Simulation summary

With PW91, we obtain for cubic perovskite AlLaO₃ (+0.8% uniaxial deformation along [111]) a ΔE vs. the undeformed cell of 0.752 meV per atom and a σ_uniaxial (tensile > 0) of 2.835 GPa.

Calculations on the magnesium zinc oxide MgZnO₂ (space group P4/mmm, #123) with PET-OMAD-S+D3(BJ) (machine-learned potential) yield a volume per atom of 9.3 Å3/atom.

With GGA-PBE, we obtain for Ca2AuAs (space group Fm-3m) (-1.5% biaxial strain in the (110) plane) a lowest optical phonon frequency at Γ (imaginary shown as negative) of 59.58 cm⁻¹.

Calculations on Ge₃Sn (space group P-4m2, #115) with GGA-PBEsol (remark: doubtful: the k-mesh, or the interpolation on it, may be too coarse) yield a bulk modulus K of 58 GPa.

Calculations on CuAuO2 (space group R-3m) with GGA-PBEsol (remark: doubtful) yield a mean distance d_avg of the 6 nearest atoms from the Au site of 2.211 Å.

Calculations on Cs2SnI6 (space group Fm-3m) (-2% uniaxial strain along [001]) with GGA-PBEsol yield a volume per atom of 42.6 Å3/atom. As measured, unstrained Cs2SnI6 (Fm-3m) has a volume of 43.67 Å³/atom (293 K, diffraction).

Calculations on K2Ni3Si5O14 (space group P-1) with r²SCAN yield a net spin moment of 0.25 μ_B/atom.

With HSE06@PBE, we obtain for calcite-type GaBO3 (space group R-3c) a theoretical lowest direct band-gap energy E_dir of 6.047 eV.

Calculations on GeSb₂S₄ (space group R-3m, #166) with r2SCAN+rVV10 yield a volume per atom of 22.7 Å3/atom.

With GGA-PBEsol, we obtain for LaAgNCl (space group R3m, #160) (+3% equibiaxial strain in (0001), other strain components zero) a mean nearest-neighbour distance of 2.621 Å, a smallest first-neighbour distance of chlorine of 3.022 Å and a maximum distance from Cl to its first-shell neighbors of 3.150 Å.

Calculations on CSi₃O₈ (space group P3m1, #156) with MACE-MPA-0 (machine-learned potential) yield a volume per atom of 15.3 Å3/atom.

With r²SCAN, we obtain for CoNi₃Cu₈ intermetallic (space group Pm-3m, #221) a net spin moment of 0.18 μ_B/atom.

With GGA-PBE, we obtain for the lanthanum yttrium aluminum oxide LaYAl₂O₆ (space group R32, #155) ((10-10) biaxial strain, ε = -3%) (remark: doubtful: the cells may differ in a second way, such as a distortion that only some of them made, so their differences needn't come from the stated change) a hole effective mass mh* harmonically averaged over directions of 0.964 m_0.

With GGA-PBE, we obtain for tetragonal Ni₂BaAs₂ (space group I4/mmm, #139) (+1% uniaxial deformation along [001]) a lattice parameter a of 4.144 Å, a cell parameter along the c axis of 11.97 Å, a theoretical density of 6.535 g/cm3, a mean nearest-neighbour distance of 2.586 Å, a smallest first-neighbour distance of arsenic of 2.366 Å and a maximum distance from As to its first-shell neighbors of 2.366 Å. In experiments on unstrained Ni2BaAs2 (I4/mmm), a = 4.141, c = 11.642 Å (single crystal, 295 K, single-crystal X-ray diffraction).

With PET-OMat-S (machine-learned potential), we obtain for the thallium lead iodide TlPbI₃ (space group Pm-3m, #221) a volume per atom of 50.6 Å3/atom. In experiments on TlPbI3 (Cmcm), the volume is 40.81 Å³/atom (diffraction).

With GGA-PBEsol, we obtain for HfTaNbN3 (space group P21/m) (-2.4% uniaxial strain along [100], other dimensions held) a DOS near EF (about ±0.4 eV) of 0.302 states/eV per atom, a ΔE vs. the undeformed cell of 9.926 meV per atom and a σ_uniaxial (tensile > 0) of -12.28 GPa.